Simulation summary

Sr<sub>2</sub>ZnCdC<sub>4</sub>N<sub>8</sub> [#38] | WC (remark: doubtful: it includes the strain energy of another functional's geometry) | energy of formation: -0.4 eV per atom
AuCuIn4 [P4/mmm] | DFT-PBEsol | density of states within about 0.4 eV of the Fermi level: 0.328 states/eV per atom
GaAl3PAs3 [Amm2], +3% biaxial strain in the (001) plane | PET-OMat-S (machine-learned potential) | volume: 24 Å³ per atom
BeZnTe<sub>2</sub> [#122] | PET-MAD-S 1.6 (machine-learned potential) | volume: 25 Å³ per atom
LiScC [F-43m] | DFT (LDA) | bulk modulus: 120 GPa
L12 Pt<sub>3</sub>Ag, +2.4% biaxial strain in the (001) plane | hybrid DFT (HSE06) | volume: 16 Å³ per atom [lab value: unstrained Pt3Ag (Pm-3m): volume = 14.83 Å³/atom (diffraction)]
Zr<sub>4</sub>GeC<sub>2</sub>P [#187] | LAK | density of states within about 0.2 eV of the Fermi level: 0.306 states/eV per atom
Mg<sub>2</sub>SiGeSb<sub>4</sub> [#82] | DFT-PBEsol (remark: doubtful) | static permittivity: 16
MoNi<sub>6</sub>Al [#123] | DFT-PBEsol | density of states within about 0.2 eV of the Fermi level: 0.796 states/eV per atom | shear modulus (Hill average): 106.1 GPa | Young's modulus (Hill average): 275.4 GPa | elastic constant C11: 327.5 GPa | elastic constant C12: 177.8 GPa | elastic constant C13: 179.6 GPa
Ga<sub>2</sub>Al<sub>2</sub>P<sub>3</sub>As [#42] | DFT (r2SCAN) | static permittivity: 11
Ge<sub>3</sub>S<sub>2</sub>Se [#63] | PET-OMAD-S (machine-learned potential) | volume: 20 Å³ per atom
Mn<sub>2</sub>CuGe [#123] | N12 | volume: 12 Å³ per atom